Task: estimate the GGA-PBEsol result for HfTiN2 (P63/mmc).
Answer: DOS within ~0.2 eV of E_F 0.097 states/eV per atom, VRH shear modulus G 187.2 GPa, VRH-averaged elastic modulus E 457.3 GPa, stiffness matrix element C11 523.6 GPa, stiffness matrix element C12 140.2 GPa and stiffness matrix element C13 145.7 GPa

Task: estimate the PBEsol+SOC result for triiron boride (Pnma).
Answer: DOS within ~0.4 eV of E_F 1.019 states/eV per atom, maximum site-projected spin moment 2.063 μB and max. abs. orbital moment on a single atom 0.043 μB

Task: estimate the GGA-PBEsol result for W substituting for Nb in Mg4ZrNb3N8 (R-3m) (1 in 6).
Answer: substitutional energy 1.74 eV

Task: estimate the GGA-PBEsol result for the neutral O vacancy (site 3 of 3) in K6Fe2O5 (Cm) (26-atom cell).
Answer: total spin magnetic moment of the cell 2 μB and maximum site-projected spin moment 3.025 μB

Q: What does GGA-PBEsol give for In2AlBSb4 (P1)?
A: The DOS within ~0.4 eV of E_F is 0.108 states/eV per atom.

Q: What does HSE give for SnPbO3 (R-3)?
A: The calculated energy band gap is 4.11 eV.
As measured, SnPbO3 (Fd-3m) has a band gap of 2.8 eV (powder, UV-vis diffuse reflectance).

Q: What does r²SCAN give for a neutral Co-on-Si antisite (next to 4 Co, 2 Ge, 4 Ru and 4 Si) in Ru3Co3Ge2Si4 (Amm2) (36-atom cell, from the pure elements)?
A: The E_f is 0.46 eV.

Q: What does r²SCAN give for the neutral Si vacancy in Ti2VSi2Ge (Cmmm) (36-atom cell)?
A: The mean outward relaxation of the nearest neighbours around the defect is -0.032 Å and the maximum host-atom displacement Δr_max is 0.128 Å.